{"formula": "PtV2SnS8", "sg": "P2/m", "xc": "HSE06+D3(BJ)", "electronic DOS in a window of about ±0.4 eV centered on the Fermi energy [states/eV per atom]": 0.104, "electron spin polarization in an energy window around EF [%]": 43.02, "largest on-site spin moment [μB]": 1.192}
{"formula": "Ni2Mo2Si3Ge", "sg": "P4mm", "xc": "r²SCAN+rVV10", "calculated bandgap [eV]": 0.00}
{"formula": "Bi4As2Se3", "sg": "P-3m1", "xc": "GAM", "me* [m0]": 0.11}
{"formula": "Pd5Cu3", "sg": "P4/mmm", "case": "+0.75% shear strain between [100] and [001]", "xc": "HSE06", "electronic DOS in a window of about ±0.2 eV centered on the Fermi energy [states/eV per atom]": 0.413, "E(ε) − E(0) [meV atom⁻¹]": 0.209, "shearing stress [GPa]": 0.648}
{"formula": "NaSeO2F", "sg": "P21/m", "xc": "vdW-DF-cx", "average volume per atom [A^3/atom]": 15.7}
{"formula": "WSn2S4Se2", "sg": "P3m1", "case": "on the lattice of WV2S4Se2", "xc": "rev-vdW-DF2", "electronic DOS in a window of about ±0.2 eV centered on the Fermi energy [states/eV per atom]": 0.265}
{"formula": "Dy2O2Se", "sg": "P-3m1", "xc": "EV93", "magnetic moment [μB per atom]": 2.00}
{"formula": "Mg5CuIn", "sg": "P4/mmm", "xc": "LDA", "calculated bandgap [eV]": 0.00}
{"formula": "Y4FeRuCo2", "sg": "Pm", "xc": "r2SCAN", "magnetic moment [μB per atom]": 0.37}
{"formula": "Cs2Zn2SbP", "sg": "Pmmn", "xc": "HSE06", "remark": "doubtful: it includes the strain energy of another functional's geometry", "energy measured from that of the P-6m2 ordering with an unlike-pair fraction of 0% [meV atom⁻¹]": -38.41}
{"formula": "Hf7Ga2O6", "sg": "C2/m", "xc": "PET-OMat-S (machine-learned potential)", "remark": "without LO-TO splitting", "highest-frequency Γ mode without LO–TO splitting [1/cm]": 573}
{"formula": "CsMg4PAs2", "sg": "P4/mmm", "xc": "OFR2", "remark": "doubtful", "me* [m0]": 0.36}
{"formula": "Ba2InBi5", "sg": "I4mm", "case": "uniaxially strained by -1.2% along [110]", "xc": "rev-vdW-DF2", "electronic DOS in a window of about ±0.2 eV centered on the Fermi energy [states/eV per atom]": 0.560}
{"formula": "IrNi", "sg": "I41/amd", "xc": "HISS", "calculated bandgap [eV]": 0.00}
{"formula": "Sn3NbN", "sg": "Pm-3m", "xc": "PET-OMat-S (machine-learned potential)", "elastic stiffness c11 [GPa]": 83.83, "elastic stiffness c12 [GPa]": 84.16, "elastic stiffness c44 [GPa]": 11.04}
{"formula": "KScTe4", "sg": "P4/nbm", "xc": "PET-OMat-S (machine-learned potential)", "ΔEf [eV per atom]": -0.83}
{"formula": "Pd4AgAuSn2", "sg": "P4/nmm", "xc": "TPSS", "electronic DOS in a window of about ±0.4 eV centered on the Fermi energy [states/eV per atom]": 0.406}
{"formula": "InGa6P4Sb3", "sg": "Cm", "xc": "r2SCAN", "average volume per atom [A^3/atom]": 24.3}
{"formula": "tetracyanoethylene", "sg": "P21/c", "case": "biaxial ε∥ = -0.8%, (010) plane", "xc": "r²SCAN+D3(BJ)", "unit-cell parameter a [Å]": 6.799, "lattice parameter b [Å]": 6.016, "lattice constant c [Å]": 9.308, "volumetric mass density [g/cm³]": 1.448, "mean NN distance [Å]": 1.200, "d_min(C–first shell) [Å]": 1.158, "measured": "C6N4 (P21/c): b = 6.214 Å (295 K, diffraction, on the paper's own axes)"}
{"formula": "NaIBr", "sg": "Cm", "xc": "HISS", "remark": "doubtful", "directionally averaged hole effective mass (harmonic mean) [m0]": 0.267}
{"formula": "Pd3Fe7", "sg": "C2/m", "case": "magnetic ordering: ferromagnetic", "xc": "PBEsol", "magnetic moment [μB per atom]": 1.97}
{"formula": "BiRhF6", "sg": "R-3", "xc": "LDA", "calculated bandgap [eV]": 1.26}
{"formula": "In5AlN4P2", "sg": "P3m1", "xc": "PET-OMat-S (machine-learned potential)", "ΔEf [eV per atom]": -0.05}
{"formula": "PtNi4", "sg": "I4/m", "case": "biaxial ε∥ = +0.8%, (001) plane", "xc": "PBEsol", "magnetic moment [μB per atom]": 0.57}
{"formula": "WFeIr2", "sg": "P4/mmm", "xc": "HSE06", "elastic stiffness c13 [GPa]": 242.7, "elastic stiffness c33 [GPa]": 640.1, "elastic stiffness c44 [GPa]": 276.1, "ν (Hill average)": 0.232, "longitudinal sound velocity vl (polycrystalline) [km s⁻¹]": 5.935, "polycrystalline transverse sound velocity [km s⁻¹]": 3.505}
{"formula": "CaCuAsF", "sg": "P4/nmm", "xc": "HSE06", "electronic DOS in a window of about ±0.2 eV centered on the Fermi energy [states/eV per atom]": 0.180}
{"formula": "FeZn3O4", "sg": "Amm2", "case": "magnetic configuration: parallel", "xc": "r²SCAN-L", "magnetic moment [μB per atom]": 0.52}
{"formula": "tungsten carbide", "sg": "P63/mmc", "xc": "MACE-MPA-0 (machine-learned potential)", "relative energy E_rel (reference: P4/nmm structure) [meV atom⁻¹]": -278.2}
{"formula": "TiCoPtZn", "sg": "F-43m", "xc": "r2SCAN", "remark": "not the ground state", "ΔEf [eV per atom]": -0.64}
{"formula": "CoRh3Cu4Al8", "sg": "Imm2", "case": "biaxial ε∥ = +1.5%, (001) plane", "xc": "PET-OMat-S (machine-learned potential)", "E(ε) − E(0) [meV atom⁻¹]": 5.829, "average in-plane stress (tensile positive) [GPa]": 4.565}
{"formula": "PtPdCo6Si4", "sg": "Pm", "xc": "r2SCAN", "magnetic moment [μB per atom]": 0.39}
{"formula": "zinc cyanamide", "sg": "P63/mmc", "xc": "GW (G0W0@HSE06)", "calculated lowest direct bandgap [eV]": 4.186}